rhombohedral BaCeO3 (R-3c): calculated and measured properties

Volume. Calculations give 17.52 Å³/atom with MACE-MPA-0 (machine-learned potential), 17.17 Å³/atom with r2SCAN meta-GGA, 16.77 Å³/atom with DFT (PBEsol), 16.99 Å³/atom with r²SCAN+rVV10, 17.17 Å³/atom with r²SCAN+U, 17.03 Å³/atom with r²SCANh, 17.45 Å³/atom with DFT (PBE) and 16.48 Å³/atom with HSE06+D3. Measurements give 17.32 Å³/atom (diffraction).

Lattice constant a. Calculations give 6.27 Å with r2SCAN meta-GGA. In the lab it is 6.262 Å (diffraction).

Lattice constant c. Calculations give 15.11 Å with r2SCAN meta-GGA. Experiment gives 15.3 Å (diffraction).